Calculated properties

Calculations on In₂PSb in P3m1 (P3m1-ordered, unlike-pair fraction 38%) with HSE03 yield a calculated band gap of 0.00 eV.
With PBE+D3(BJ), we obtain for PtVTe₄ in P2/m a net magnetic moment of 0.27 μB per atom.
Calculations on CdSn₃O₄ in C2/m with vdW-DF-C09 yield a formation energy of -1.26 eV per atom.
Calculations on RuCr₂PdP₄ in P3̄m1 (biaxially strained by +1.2% in the (0001) plane) with GGA-PBE yield a density of states within about 0.2 eV of the Fermi level of 0.558 states/eV per atom, an energy relative to the unstrained cell of 2.142 meV/atom and a mean in-plane stress, positive in tension of 2.420 GPa.
Calculations on Y2Al3B3N8 in Pm with DFT-LDA (remark: doubtful: it includes the strain energy of another functional's geometry) yield a formation energy of -1.27 eV per atom.
With vdW-DF2, we obtain for alpha-ZrNI in Pmmn a volume of 26.3 Å³ per atom.
Calculations on Al₄Ba in I4/mmm (at 8 GPa) with GGA-PBEsol yield a density of states within about 0.2 eV of the Fermi level of 0.238 states/eV per atom.
With r²SCAN, we obtain for a sheet of WSeTe (+2.25% uniaxial strain along the shortest lattice vector) an energy relative to the unstrained cell of 5.302 meV/atom and a uniaxial stress, positive in tension of 2.184 N/m.
With GGA-PBE, we obtain for Cd2Sc2InGaO8 in C2/m (-3% biaxial strain in the (010) plane, other dimensions held) a mean electron effective mass of 0.27 electron masses.
With GGA-PBEsol, we obtain for SnVSrBaO₆ in P3m1 a largest spin moment on one atom of 0.771 μB.
Calculations on Ca5Cr2Hg in Ibam with GGA-PBE yield a largest spin moment on one atom of 3.540 μB.
Calculations on VTiNb₂O₈ in Cm (+1.5% [001] uniaxial strain) with GGA-PBE yield a calculated band gap of 0.00 eV.
Calculations on CoNiSi₂ in P4/mmm with GGA-PBEsol yield a formation energy of -0.47 eV per atom.
Calculations on Ti₂SnHfO₈ in P2 with r2SCAN0 yield a calculated smallest direct gap of 5.885 eV.
Calculations on Ga₂NAs in P3m1 with SevenNet-0 (machine-learned potential) yield a volume of 18.1 Å³ per atom.
With MACE-MPA-0 (machine-learned potential), we obtain for SnGe₇Si₄ in Cm a bulk modulus of 73 GPa.
Calculations on rocksalt barium sulfide in Fm3̄m with DFT-LDA yield a volume of 31.0 Å³ per atom. In experiments on it, the volume is 32.58 Å³/atom (diffraction).
Calculations on Ni₂RuCoGe₄ in Pm with r²SCAN yield a density of states within about 0.2 eV of the Fermi level of 0.371 states/eV per atom.
Calculations on zincblende SiGe (+1.6% (001) biaxial strain, out-of-plane dimension fixed) with GFN1-xTB (tight binding) yield an energy relative to the unstrained cell of 6.047 meV/atom and a mean in-plane stress, positive in tension of 2.490 GPa.
Calculations on Al₄SbAs₃ in P4̄3m with r²SCAN yield a volume of 24.4 Å³ per atom.
Calculations on Ga₄P₂AsSb in R3m (using the In₄P₂AsSb cell parameters) with GGA-PBEsol yield a bulk modulus of 19 GPa.
With PET-MAD-S 1.6 (machine-learned potential), we obtain for Cs₂SiSe₄ in C2/m a volume of 36.4 Å³ per atom. Measurements on it find a volume of 35.12 Å³/atom (298 K, diffraction).
With GGA-PBE, we obtain for NiAs-type CrTe in P63/mmc (+1% biaxial strain in the (0001) plane) (remark: not the ground state) a strain normal to the (0001) plane of -1.255 %.
With r²SCAN, we obtain for Fe₇Mn in P2/m a net magnetic moment of 2.69 μB per atom.
Calculations on Bi₄Ga₄CdNi in C222 with r²SCAN (remark: doubtful: it includes the strain energy of another functional's geometry) yield a formation energy of 0.18 eV per atom.
With GGA-PBEsol, we obtain for Cd₂SSe in P4/mmm a formation energy of -0.50 eV per atom.
With r²SCAN, we obtain for Hf3SnO8 in C222 a calculated smallest direct gap of 4.854 eV.
With GGA-PBE, we obtain for hcp iridium a density of states within about 0.2 eV of the Fermi level of 1.243 states/eV per atom and an energy relative to the fcc structure of 78.21 meV/atom.
With optB88-vdW, we obtain for Mn2SbBr in P3m1 a net magnetic moment of 0.00 μB per atom.
With DFT-LDA, we obtain for Zn₂SrSb₂ in P3̄m1 (at 4 GPa) (remark: doubtful) a density of states within about 0.2 eV of the Fermi level of 0.049 states/eV per atom.
With GGA-PBE, we obtain for Ti₃HfO₈ in Immm (+1% [010] uniaxial strain) a volume of 11.3 Å³ per atom.
Calculations on bcc iron in Im3̄m (at 8 GPa) with GGA-PBEsol yield a net magnetic moment of 2.15 μB per atom. As measured, Fe (bcc, Im-3m) at ambient pressure has a saturation moment per atom of 2.2 μB (0 K).